Task: estimate the GAM result for Zn3AsCl3 [Pm].
Answer: V/N 27.8 Å³ per atom

Task: estimate the DFT (LDA) result for Hf6CrSn2 [P-62m] (+3.6% biaxial strain in the (10-10) plane).
Answer: V/N 20.5 Å³ per atom

Q: What does DFT-HSE06 give for TiPt3Cu2 [Cmmm]?
A: The V/N is 14.0 Å³ per atom.

Q: What does rVV10 give for face-centered cubic Xe?
A: The V/N is 54.3 Å³ per atom.

Q: What does DFT-PBEsol give for BaIrGe [P4/nmm]?
A: The V/N is 27.5 Å³ per atom.

Task: estimate the SevenNet-l3i5+D3(BJ) (machine-learned potential) result for AlS [P63/mmc].
Answer: V/N 21.3 Å³ per atom

Task: estimate the DFT-r2SCAN result for Zr2MoC2 [P-6m2].
Answer: V/N 14.5 Å³ per atom

Task: estimate the optPBE-vdW result for BaLaPt4 [F-43m].
Answer: V/N 21.2 Å³ per atom

Task: estimate the DFT-HSE06 result for Cs2Se5 [C2/m].
Answer: V/N 35.6 Å³ per atom

Task: estimate the DFT-PBEsol result for Fe11Si [Cmmm] (under 6 GPa pressure).
Answer: V/N 10.6 Å³ per atom

Q: What does DFT-HSE06 give for LaAuIn5 [P4/mmm]?
A: The V/N is 25.7 Å³ per atom.

Task: estimate the DFT-PBEsol result for Ta2Nb3Pt [Cmmm].
Answer: V/N 17.0 Å³ per atom

Q: What does DFT-HSE06 give for CaAg2SnTe4 [I-42m]?
A: The V/N is 36.2 Å³ per atom.

Task: estimate the LAK result for Na2LiAg3C6 [R32].
Answer: V/N 19.8 Å³ per atom

Q: What does MACE-MPA-0 (machine-learned potential) give for Nb4GaTe8 [F-43m]?
A: The V/N is 27.7 Å³ per atom.

Q: What does SevenNet-l3i5 (machine-learned potential) give for Cu7Au [P-6m2]?
A: The V/N is 12.7 Å³ per atom.

Task: estimate the DFT-r2SCAN result for MgV3Fe8 [R3m] (remark: doubtful).
Answer: V/N 12.9 Å³ per atom

Task: estimate the DFT-r2SCAN result for RbBrI6 [R-3m].
Answer: V/N 49.4 Å³ per atom

Q: What does DFT-r2SCAN give for BaSr2CaMg4Co4Sn8 [I4/mmm]?
A: The V/N is 24.0 Å³ per atom.

Q: What does DFT-PBEsol give for LaAu2InO4 [C2/m]?
A: The V/N is 16.9 Å³ per atom.

Task: estimate the SevenNet-l3i5 (machine-learned potential) result for V3Mo3Sb2 [R32].
Answer: V/N 15.8 Å³ per atom

Q: What does DFT-r2SCAN give for InSnCu2 [P-6m2]?
A: The V/N is 18.5 Å³ per atom.

Q: What does DFT-PBEsol give for Cs3In3Sb2 [R-3m]?
A: The V/N is 36.9 Å³ per atom.

Q: What does HSE06+D3 give for C4H4O2 [P21] (under 1 GPa pressure)?
A: The V/N is 9.5 Å³ per atom.
Measurements on C4H4O2 (P21) at ambient pressure find a volume of 10.37 Å³/atom (118 K, diffraction).

Q: What does PET-OMat-S+D3(BJ) (machine-learned potential) give for Ba2Ni3O8 [C2/m]?
A: The V/N is 13.5 Å³ per atom.

Task: estimate the MACE-MPA-0 (machine-learned potential) result for Zn2PtO4 [Cmmm].
Answer: V/N 11.9 Å³ per atom

Task: estimate the rVV10 result for PbFBr [Cmcm] (starting from the P21/m structure).
Answer: V/N 27.2 Å³ per atom
Experiment gives PbFBr (P4/nmm) a volume of 22.10 Å³/atom (diffraction).

Task: estimate the LAK result for KSrP [P4/nmm].
Answer: V/N 35.8 Å³ per atom

Q: What does LAK give for TiV2Mo [Fm-3m]?
A: The V/N is 15.4 Å³ per atom.

Q: What does rigid-ion Morse (force field) give for Mg6SnO8 [Fm-3m] (biaxial ε_∥ = -1.5%, (001) plane)?
A: The V/N is 10.5 Å³ per atom.

Q: What does rVV10 give for C14H8Se2 [P21/c] (under 6 GPa pressure)?
A: The V/N is 9.2 Å³ per atom.
In experiments on C14H8Se2 (P21/c) at ambient pressure, the volume is 12.07 Å³/atom (298 K, diffraction).

Task: estimate the DFT-r2SCAN result for In2C3N6 [C2/m].
Answer: V/N 11.6 Å³ per atom